Calculated properties

compound & space group & system & method & remark & maximum zone-center phonon frequency (no LO-TO splitting) [1/cm] & expt. \\
\hline
VCo3Al2 & P4/mmm & - & PET-OMat-S (machine-learned potential) & without LO-TO splitting & 359 & - \\
tetragonal Ag2 Hg1 Si1 Te4 & I$\bar{4}$2m & - & PET-OMat-S+D3(BJ) (machine-learned potential) & without LO-TO splitting & 343 & - \\
hexagonal Cu1 Ge1 Zr1 & P$\bar{6}$2m & - & MACE-MPA-0 (machine-learned potential) & without LO-TO splitting & 246 & - \\
monoclinic Ca1 K2 Mg2 Te4 & C2/m & - & MACE-MPA-0 (machine-learned potential) & without LO-TO splitting & 270 & - \\
orthorhombic As2 In3 Sb1 & Pmn2$_1$ & - & PET-MAD-S 1.6 (machine-learned potential) & without LO-TO splitting & 220 & - \\
tetragonal S1 Se1 Zn2 & P$\bar{4}$m2 & at 1.5 GPa & DFT-LDA & without LO-TO splitting & 332 & - \\
orthorhombic Cd1 Se4 Zn3 & Amm2 & - & HSE06 hybrid DFT & without LO-TO splitting & 222 & - \\
trigonal Cd1 Cl6 In1 Tl1 & P312 & on the lattice of TlHgInCl6 & DFT (PBEsol) & without LO-TO splitting & 258 & - \\
rhombohedral Ca2 S1 Te4 Zn3 & R3m & - & DFT (PBEsol) & without LO-TO splitting & 294 & - \\
tetragonal Au1 Nb7 & P4/mmm & - & GFN1-xTB (tight binding) & without LO-TO splitting & 195 & - \\
trigonal Hg1 S3 Se3 Zn5 & P3m1 & - & HSE06 hybrid DFT & without LO-TO splitting & 330 & - \\
orthorhombic Hf1 N1 Sc2 & Immm & - & PET-OMat-S (machine-learned potential) & without LO-TO splitting & 490 & - \\
rhombohedral Hg1 Mg3 Se2 Te2 & R3m & - & r2SCAN meta-GGA & without LO-TO splitting & 306 & - \\
orthorhombic Ge2 Pb1 Si1 & Pmm2 & - & DFT (PBEsol) & without LO-TO splitting & 338 & - \\
LaGa3Al & I4mm & - & PET-OMAD-S (machine-learned potential) & doubtful: it relaxed to a cell whose proportions differ from the given one's by over 8%; without LO-TO splitting & 322 & - \\
SrFeIrP2 & I-4m2 & - & DFT (PBEsol) & without LO-TO splitting & 404 & - \\
cubic Al2 F6 Mo1 Na1 & Fm$\bar{3}$m & - & HISS & without LO-TO splitting & 554 & - \\
tetragonal Mg1 Sr2 Zn1 & P4/mmm & - & HSE06 hybrid DFT & without LO-TO splitting & 158 & - \\
tetragonal Nb2 Sc1 Si2 & P4/mbm & - & PET-MAD-S 1.6 (machine-learned potential) & without LO-TO splitting & 436 & - \\
rhombohedral Ba1 O8 S2 Sr1 & R$\bar{3}$ & on the lattice of BaSrSe2O8 & DFT (PBEsol) & without LO-TO splitting & 1133 & - \\
tetragonal Ag3 Co1 & I4/mmm & - & PET-OMat-S (machine-learned potential) & not the ground state; without LO-TO splitting & 185 & - \\
trigonal C2 Ge3 Sn1 & P3m1 & - & PET-OMAD-S (machine-learned potential) & without LO-TO splitting & 655 & - \\
tetragonal Ga1 K1 Se2 & I4/mcm & on the lattice of KGaPo2 & PET-MAD-S 1.6 (machine-learned potential) & without LO-TO splitting & 236 & - \\
tetragonal Au1 Ga1 La1 Zn2 & I$\bar{4}$m2 & - & DFT (PBEsol) & without LO-TO splitting & 223 & - \\
Ta3Cu2 & I4/mmm & on the lattice of V3Cu2 & DFT (PBEsol) & without LO-TO splitting & 298 & - \\
rhombohedral barium titanium oxide & - & +1.6% biaxial strain in the (11-20) plane & DFT (PBEsol) & without LO-TO splitting & 535 & unstrained BaTiO3 (R3m): highest zone-centre phonon = 522 cm⁻¹ (single crystal, Raman scattering) \\
orthorhombic Ge2 La2 Sc1 Zr1 & Immm & - & DFT (PBEsol) & without LO-TO splitting & 239 & - \\
B8 aluminium phosphide & - & - & HSE12s & without LO-TO splitting & 468 & - \\
Zn2Cd2SeTe3 & C2 & on the lattice of Zn2Cd2STe3 & MACE-MPA-0 (machine-learned potential) & without LO-TO splitting & 199 & - \\
tetragonal In1 Sn1 & P4/mmm & +1% uniaxial strain along [100] & r2SCAN meta-GGA & doubtful: the k-mesh, or the interpolation on it, may be too coarse; without LO-TO splitting & 81 & - \\
monoclinic O8 Si3 Sn1 & P2/m & - & DFT (PBEsol) & without LO-TO splitting & 916 & - \\
trigonal Bi1 K3 O9 Ta2 & P$\bar{3}$m1 & - & r2SCAN+D3(BJ)-ATM & without LO-TO splitting & 893 & - \\